DFT results

* HfSiC$_2$ in P6$_3$mc: HSE06@PBE calculated energy gap 1.88 eV
* thortveitite-type In2Ge2O7 in C2/m, +0.8% uniaxial strain along [100]: HSE06@PBE calculated energy gap 3.48 eV [lab value: unstrained In2Ge2O7 (C2/m): band gap = 4.43 eV]
* rock-salt ZrN in Fm-3m, +0.75% uniaxial strain along [001]: optB88-vdW calculated energy gap 0.00 eV [lab value: unstrained ZrN (NaCl type, Fm-3m): band gap = 0 eV (a metal, no gap)]
* cubic perovskite CsCaF$_3$, biaxial ε$_∥$ = +1%, (001) plane: PBE0@PBE calculated energy gap 10.11 eV
* HfNb$_4$C$_2$N$_3$ in R3m: LDA calculated energy gap 0.00 eV
* Sn$_2$HfGeSi$_2$N$_8$ in Pm, (001) in-plane biaxial strain of +1.6%, no out-of-plane cell relaxation: LDA calculated energy gap 1.56 eV
* HfSSe, sheet: HSEsol calculated energy gap 1.49 eV
* In3Al2Sb5 in Imm2: HSEsol calculated energy gap 1.05 eV
* ordered In$_{1.5}$Al$_{0.5}$O$_3$ in R3: GW (G0W0@PBE) calculated energy gap 2.81 eV
* PbSnHf$_2$O$_6$ in P4/mmm, external pressure of 6 GPa: HSE06@PBE calculated energy gap 3.03 eV
* CdSb in Pbca: r²SCAN calculated energy gap 0.36 eV [lab value: band gap = 0.46 eV (298 K)]
* orthorhombic V$_2$O$_5$ in Pmmn, biaxial ε$_∥$ = -2.4%, (001) plane: MS2 calculated energy gap 2.25 eV [lab value: unstrained V2O5 (orthorhombic layered (Pmmn)): optical gap = 2.3 eV (single crystal, 300 K, transmission EELS)]
* L21 MnFe$_2$Al: PBEsol (remark: not the ground state) calculated energy gap 0.00 eV
* ordered LiCl$_{0.8}$Br$_{0.2}$ in Immm: PBE0@PBE calculated energy gap 7.67 eV
* Hf$_3$SnSe$_8$ in P-3m1: HSE06@PBE calculated energy gap 0.99 eV
* BiSbSe$_3$, two-dimensional (2D) nanosheet, in-plane ε$_{xx}$ = ε$_{yy}$ = +2.4%: PBE0@PBE calculated energy gap 1.37 eV
* GaAlS3 in C2/m: HSE06@PBE calculated energy gap 2.32 eV
* Pt$_6$HfSi$_2$ in P-6, external pressure of 9 GPa: optB88-vdW calculated energy gap 0.00 eV
* Ge7C in C2/m, +2.25% biaxial strain in the (001) plane, other dimensions held: PBEsol calculated energy gap 0.00 eV
* Pb$_3$HfSn$_2$O$_9$ in Cmmm: r²SCAN calculated energy gap 3.16 eV
* chalcopyrite CuGaTe$_2$ in I-42d, +1.5% strain applied along the [001] axis: PBE+D3 (remark: doubtful: the gap is so narrow that the bands may be crossed or inverted) calculated energy gap 0.10 eV [lab value: unstrained CuGaTe2 (chalcopyrite, I-42d): band gap = 1.23 eV]
* CsTlHfF$_6$ in P3m1: r²SCAN calculated energy gap 6.41 eV
* SrNi$_2$Ge$_2$ in I4/mmm, external pressure of 9 GPa: PBEsol calculated energy gap 0.00 eV [lab value: SrNi2Ge2 (ThCr2Si2 type, I4/mmm) at ambient pressure: band gap = 0 eV (a metal, no gap)]
* cubic AsBaCeNaO6 in F-43m: PBE+D3 calculated energy gap 1.77 eV
* RuCo$_3$Si$_8$ in Cmmm: TPSS calculated energy gap 0.00 eV
* HfSnSiGeO$_8$ in Imm2: HSE06@PBE calculated energy gap 3.80 eV
* SiGeP$_2$O in P2$_1$, biaxial ε$_∥$ = +0.5%, (010) plane: LAK calculated energy gap 1.81 eV
* ordered Sn$_{0.5}$Si$_{2.5}$C in Cm, biaxial ε$_∥$ = -1.5%, (001) plane: PBE calculated energy gap 0.00 eV
* GaAlO3 in Cm, -2.25% biaxial strain in the (100) plane, other dimensions held: PBE0@PBE calculated energy gap 6.11 eV [lab value: GaAlO3 (alloy, R-3c): band gap = 6.45 eV (film, XPS energy-loss onset)]
* orthorhombic tridymite (SiO$_2$) in C222$_1$, +1.5% strain applied along the [010] axis: HSE06@PBE calculated energy gap 7.39 eV [lab value: unstrained SiO2 (amorphous, fused silica): band gap = 9.0 eV (298 K)]
* TiZr2Al in Fm-3m, on the lattice of HfZr2Al: PBE calculated energy gap 0.00 eV
* tetragonal YOCl in P4/nmm, biaxial ε$_∥$ = +4.5%, (110) plane: HSE06@PBE calculated energy gap 6.32 eV